Simulation summary

When the electron-induced dipolar dissociation of gaseous GaF2(OH) into GaF2⁺ and OH⁻ is calculated with PBE0-D3(BJ)//ωB97X-D3(BJ) (remark: not checked against measurements), the thermochemical threshold at 0 K is 11.79 eV.

We ran DFT (r2SCAN) on BaZn2Si2 [I4/mmm, no. 139] and found that its cell length a is 4.494 Å and its unit-cell parameter c is 10.117 Å. In experiments on BaZn2Si2 (I4/mmm), a = 4.5, c = 10.2 Å.

When the dissociation step *CC(CF3)O → *CF3CO + *C on the (111) facet of Rh is calculated with harmonic transition-state theory on r2SCAN+rVV10//rev-vdW-DF2 (remark: the same calculation in rev-vdW-DF2 missed its lab check on barriers; the slab's lower magnetic state isn't used), the log10(k1/s⁻¹), forward step, T = 200 °C is 6.2, the log10(k1/s⁻¹), forward step, T = 300 °C is 7.4, the log10(k1/s⁻¹), forward step, T = 400 °C is 8.2 and the log₁₀(k_−1/s⁻¹), reverse step, per site with θ = 1 for each reacting adsorbate, T = 300 °C is 4.9.

When the gas-phase dissociation BMe2(OAc)⁻ → BMe2⁻ + OAc is calculated with ωB97M-V//ωB97X-D3(BJ) (remark: not checked against measurements; the ion is at best metastable; a dipole-bound anion wouldn't show in this basis), the reaction energy for dissociation at 0 K is 5.41 eV.